Calculated properties

Compound & Symmetry & System & Method & Remark & Result & experiment \\
\hline
SnZr$_{2}$Ca$_{3}$O$_{9}$ & #123 & pressure: 3 GPa & PBEsol & - & volume per atom 13.3 Å³/atom & - \\
magnesium orthogermanate (Mg$_{2}$GeO$_{4}$) & #164 & -1.6% axial strain in the [11$\bar{2}$0] direction & PBE & - & hole effective mass (harmonic mean over directions) 5.047 mₑ; E(ε) − E(0) 1.281 meV/atom; σ (uniaxial, tension positive) -2.109 GPa & - \\
zinc-blende mercuric selenide & #216 & - & PBE+D3 & without LO-TO splitting & top zone-centre optical mode 126 cm^-1 & highest zone-centre phonon = 132 cm⁻¹ (far-infrared reflectivity) \\
corundum-type gallium(III) oxide & - & - & LDA & - & volume per atom 9.6 Å³/atom & Ga2O3 (C2/m): volume = 10.44 Å³/atom (273 K, diffraction) \\
zirconium orthosilicate (ZrSiO$_{4}$) & #216 & - & r2SCAN & - & volume per atom 23.4 Å³/atom & ZrSiO4 (I41/amd): volume = 10.93 Å³/atom (diffraction) \\
Al$_{5}$Sn & #12 & - & SevenNet-0 (machine-learned potential) & doubtful: it relaxed to a cell whose proportions differ from the given one's by over 8% & Hill shear modulus 11.22 GPa; Young's modulus E in the Hill approximation 31.38 GPa & - \\
WHfO$_{4}$ & #31 & - & PET-OMat-S (machine-learned potential) & doubtful: it relaxed to a cell whose proportions differ from the given one's by over 8% & volume per atom 12.5 Å³/atom & - \\
ZnNa$_{2}$Ge & #63 & +2.4% [010]/[100] shear strain & revPBE & - & calculated band-gap energy 0.00 eV & - \\
MgZn2O3 & P-3m1 & at 3 GPa & PBE & without LO-TO splitting & top zone-centre optical mode 554 cm^-1 & - \\
InAlGaP$_{3}$ & #8 & - & PET-OMAD-S+D3(BJ) (machine-learned potential) & - & formation energy from the elements -0.33 eV atom⁻¹ & - \\
Cd$_{2}$PCl & - & 2D sheet & PBE & doubtful & electron affinity (EA) 4.56 eV & - \\
ordered In$_{0.75}$Ga$_{0.25}$N & #156 & (0001) plane strained biaxially by +2%, remaining dimensions unchanged & PBE & - & E(ε) − E(0) 10.32 meV/atom; mean in-plane stress (negative in compression) 5.476 GPa & - \\
TlKI$_{2}$ & #164 & - & PBEsol & - & electron effective mass 0.35 mₑ & - \\
TiWN2 & Pmm2 & - & PET-OMat-S (machine-learned potential) & - & volume per atom 10.0 Å³/atom & - \\
Ni2In-type magnesium germanide & - & - & PBEsol & - & ρ 3.496 g/cm3; mean NN distance 2.813 Å; a 4.688 Å; c 6.052 Å; average first-shell bond length around the Mg site 3.022 Å & Mg2Ge (antifluorite, Fm-3m): density = 3099 kg/m³ \\
Nb$_{2}$TaN$_{3}$ & #10 & - & PBE & - & electronic density of states near the Fermi level (within about 0.4 eV) 0.439 states/eV per atom & - \\